Computed values

According to TASK, GaBN2 (P-6m2, no. 187) (1 GPa) (remark: doubtful) has a reciprocal of the direction-averaged inverse hole effective mass of 0.511 m₀.

At the rSCAN level, BaCaPb (Pnma, no. 62) (-1.5% equibiaxial strain in (100)) shows a theoretical minimum direct energy gap of 0.412 eV.

According to GGA-PBEsol, Pr2O2S (praseodymium oxysulphide) (P-3m1, no. 164) has a volume per atom of 17.5 Å³/atom.

According to MS0, Cs2HgF6 (Fm-3m, no. 225) has a formation energy from the elements of -1.78 eV atom⁻¹.

At the PET-OMat-S (machine-learned potential) level, Sn8GeSi7 (P-4, no. 81) shows a volume per atom of 27.9 Å³/atom.

According to r²SCAN, Ba2SrWO6 (C2/m, no. 12) (+2.25% equibiaxial strain in (010)) has an energy relative to the unstrained structure of 8.994 meV atom⁻¹ and a direction-averaged in-plane stress σip (positive for tension) of 4.051 GPa.

At the GFN1-xTB (tight binding) level, Ti (titanium) (P6/mmm, no. 191) (+1% axial strain along [0001] at fixed cross-section) shows an energy relative to the unstrained structure of 2.059 meV atom⁻¹ and a uniaxial normal stress (compression negative) of 2.344 GPa.

According to HSE, Ag3InAl2Se6 (I-42d, no. 122) has a theoretical E_gap of 1.81 eV.

According to GGA-PBEsol, MnFe2 (Fmmm, no. 69) (+0.8% equibiaxial strain in (001)) has an electronic density of states near the Fermi level (within about 0.2 eV) of 1.187 states/eV per atom, an avg. Fermi velocity vF of 3.023 10⁵ m/s, an electron spin polarization in an energy window around EF of 46.21 %, a max. atomic spin moment ms of 2.076 Bohr magnetons, an energy relative to the unstrained structure of 1.979 meV atom⁻¹ and a direction-averaged in-plane stress σip (positive for tension) of 3.572 GPa.

At the r2SCAN+rVV10 level, PoBiBr (P3m1, no. 156) shows a volume per atom of 35.8 Å³/atom.

At the HSE level, Y3GaO6 (Cmc2_1, no. 36) (10 GPa) shows a theoretical minimum direct energy gap of 5.772 eV and a median optical transition energy of 11.37 eV. Experimentally, Y3GaO6 (Cmc21) at ambient pressure has a band gap of 5.49 eV (powder, UV-visible absorption).

At the MACE-MPA-0 (machine-learned potential) level, Rh5Ge (C2/m, no. 12) (+3% equibiaxial strain in (001)) shows a volume per atom of 14.6 Å³/atom.

According to HSE, Sc4CSeS2 (P-1) (-1.2% biaxial strain in the (001) plane) has an electronic density of states near the Fermi level (within about 0.4 eV) of 0.247 states/eV per atom, an energy relative to the unstrained structure of 3.534 meV atom⁻¹ and a direction-averaged in-plane stress σip (positive for tension) of -2.804 GPa.

At the rev-vdW-DF2 level, HfSe2 (hafnium(IV) selenide) (R-3m, no. 166) shows a theoretical E_gap of 0.24 eV. Experimentally, HfSe2 (P-3m1) has a band gap of 1.1 eV.

According to DFT-LDA, CdZnS2 (P3m1, no. 156) has a volume per atom of 21.4 Å³/atom.

According to PBE0, SrCu3InSe4 (Ama2, no. 40) (in the unit cell of SrCu3InS4) has a theoretical minimum direct energy gap of 2.723 eV.